DFT results

[r2SCAN+rVV10] hexagonal Sr(SeH)Br [P6_3mc, hexagonal]: cell volume per atom = 29.3 Å³ per atom
[DFT-r2SCAN] trigonal NaIrAsO6 [P312, trigonal]: cell volume per atom = 12.3 Å³ per atom
[DFT-r2SCAN] orthorhombic NaLi2N3 [Pmmm, orthorhombic]: cell volume per atom = 10.9 Å³ per atom
[DFT-r2SCAN] tetragonal K3U4O13 [I4/mmm, tetragonal]: cell volume per atom = 15.1 Å³ per atom
[r2SCAN+U] Na3Mn4Pd8O24 [C2/m]: cell volume per atom = 13.6 Å³ per atom
[r2SCAN+rVV10] monoclinic Ta2O2Cl5 [C2/m, monoclinic]: cell volume per atom = 21.5 Å³ per atom
[DFT-PBE] TlBr [P63/mmc]: cell volume per atom = 47.6 Å³ per atom [measured: TlBr (Pm-3m): volume = 31.52 Å³/atom (diffraction)]
[DFT-r2SCAN] monoclinic Ca2PbIrO6 [Pc, monoclinic]: cell volume per atom = 13.3 Å³ per atom